DFT results

formula & symmetry & measured & functional & remark & calculated VBM–CBM gap [eV] \\
\hline
Na$_{6}$MoAs$_{4}$ & P6$_{3}$mc & - & DFT-HSE06 & - & 1.3 \\
Pd$_{3}$Zn$_{5}$ & Cmmm & - & DFT-r2SCAN & - & 0.0 \\
CaC$_{2}$O$_{4}$·H$_{2}$O & P2$_{1}$/c & - & r2SCAN+rVV10 & - & 4.0 \\
Ni$_{2}$O(BO$_{3}$) & Pnma & - & DFT-HSE06 & - & 1.4 \\
CdVO$_{3}$Cl & Pnma & - & DFT-HSE06 & - & 4.0 \\
Au$_{14}$GaGe & Amm2 & - & DFT-r2SCAN & - & 0.0 \\
CaAl$_{2}$SiN$_{4}$ & Pmn2$_{1}$ & - & DFT-HSE06 & - & 4.5 \\
strontium manganite & P6$_{3}$mc & SrMnO3 (4H hexagonal perovskite, P63/mmc): band gap 2.5 eV (film, UV-Vis transmission) & DFT-HSE06 & - & 3.9 \\
Ba$_{2}$ZnSi$_{2}$S$_{7}$ & C2/c & - & r2SCAN+rVV10 & - & 3.2 \\
Zr3Fe8Al & P3m1 & - & DFT-r2SCAN & - & 0.0 \\
Hf$_{3}$Zr$_{3}$FeSn$_{2}$ & P$\bar{6}$2m & - & DFT-r2SCAN & - & 0.0 \\
FrSm(SeO$_{4}$)$_{2}$ & P$\bar{3}$ & - & DFT-HSE06 & 4f levels left out & 6.1 \\
FrScF4 & Cmcm & - & DFT-HSE06 & - & 8.2 \\
C$_{16}$H$_{22}$Cl$_{2}$N$_{2}$O$_{6}$PdS$_{2}$ & P$\bar{1}$ & - & DFT-HSE06 & - & 3.7 \\
Ag2CuFeO4 & P2/m & - & DFT-HSE06 & - & 1.3 \\
CuMnTeO6 & P42nm & - & DFT-HSE06 & - & 1.0 \\
Li$_{2}$RhGe$_{2}$ & R$\bar{3}$m & - & DFT-r2SCAN & - & 0.0 \\
Bi$_{3}$O$_{3}$(PO$_{4}$) & C2/m & - & DFT-HSE06 & - & 3.5 \\
ZnFeSi$_{4}$O$_{10}$ & P4/ncc & - & DFT-HSE06 & - & 4.2 \\
RaZn$_{2}$Si$_{2}$O$_{7}$ & Cmcm & - & DFT-r2SCAN & - & 3.8 \\
Cs$_{3}$Be$_{2}$PaO$_{6}$ & P$\bar{3}$m1 & - & DFT-HSE06 & - & 4.3 \\
RbTl$_{2}$CrCl$_{6}$ & P2$_{1}$/c & - & DFT-HSE06 & - & 3.3 \\
ScIn$_{2}$CrS$_{6}$ & R3 & - & DFT-HSE06 & - & 2.5 \\
ScRuSbO$_{6}$ & P4$_{2}$nm & - & DFT-HSE06 & - & 2.5 \\